* CdScCsBr<sub>6</sub> (P312): HSE06 elastic constant C<sub>33</sub> 13.22 GPa, elastic constant C<sub>44</sub> 4.48 GPa, Poisson's ratio ν<sub>H</sub> in the Hill approximation 0.327, v<sub>L</sub> (polycrystal) 2.328 km/s, polycrystalline shear wave velocity 1.181 km/s, Debye temperature from elastic constants 115.6 K
* Rh<sub>3</sub>IrYCa (R3m), sheared by +3.6% between the [0001] and [1-100] axes: CHGNet 0.3.0 (machine-learned potential) (remark: without LO-TO splitting) highest Γ-point phonon frequency 196 cm^-1
* Be<sub>2</sub>PN<sub>3</sub> (Cmc2<sub>1</sub>), -0.75% axial strain in the [001] direction: HSE06+BSE index of refraction at 589 nm (excitons included) 2.180
* ZrSiO<sub>4</sub> (F-43m): HSE06+BSE binding energy E<sub>bind</sub> of the lowest momentum-direct exciton 1.611 eV, energy of the first bright exciton 4.959 eV, index of refraction at 589 nm (excitons included) 1.619; vs observed: ZrSiO4 (zircon, I41/amd): refractive index = 1.95 (average)
* ordered Mg<sub>0.5</sub>Cd<sub>0.5</sub>S<sub>0.5</sub>Te<sub>0.5</sub> (R3m): r²SCAN unit-cell parameter a 4.314 angstrom, c 21.42 angstrom, density 4.276 g/cm³, average nearest-neighbor distance 2.607 angstrom
* ZnHg<sub>2</sub> (P-3m1): r²SCAN (remark: doubtful: it relaxed to a cell whose proportions differ from the given one's by over 8%) compression modulus 38 GPa
* Sc3InN4 (Pm-3m), -3% uniaxial strain along [111], other dimensions held: HSE06 calculated E<sub>g</sub>^dir 1.595 eV
* CdNaAsO<sub>4</sub> (I-4), cell parameters taken from NaZnAsO<sub>4</sub>: MGGAC calculated energy band gap 3.38 eV
* MgGeN<sub>2</sub> (I-42d), at a pressure of 9 GPa: PBEsol (remark: without LO-TO splitting) highest Γ-point phonon frequency 781 cm^-1
* BiNi<sub>4</sub>Mn<sub>4</sub>Sb<sub>3</sub> (P-43m): HSE06 net magnetization 1.40 μB per atom
* NaLiSeO4 (I-4): PBEsol elastic constant C<sub>33</sub> 34.74 GPa, elastic constant C<sub>44</sub> 11.32 GPa, Poisson's ratio ν<sub>H</sub> in the Hill approximation 0.361, v<sub>L</sub> (polycrystal) 4.096 km/s, polycrystalline shear wave velocity 1.910 km/s, Debye temperature from elastic constants 259.7 K
* low cristobalite (SiO<sub>2</sub>), biaxially strained by -0.5% in the (001) plane: r²SCAN strain energy E<sub>s</sub> 0.365 meV atom⁻¹, average of the two in-plane principal stresses (tension taken as positive) -0.287 GPa
* BiMgAu (P3m1): HSE06 lowest Γ-point phonon frequency excluding acoustic modes (imaginary reported as negative) 51.89 cm^-1
* Fe3Ge (Fm-3m), -1.2% uniaxial strain along [111]: BEEF-vdW average volume per atom 11.8 Å³/atom; vs observed: unstrained Fe3Ge (P63/mmc): volume = 12.21 Å³/atom (diffraction)
* Zn3BN3 (P4/mmm): HSE06 lowest Γ-point phonon frequency excluding acoustic modes (imaginary reported as negative) 82.94 cm^-1
* As₂OSeS (P1): rVV10 average volume per atom 22.0 Å³/atom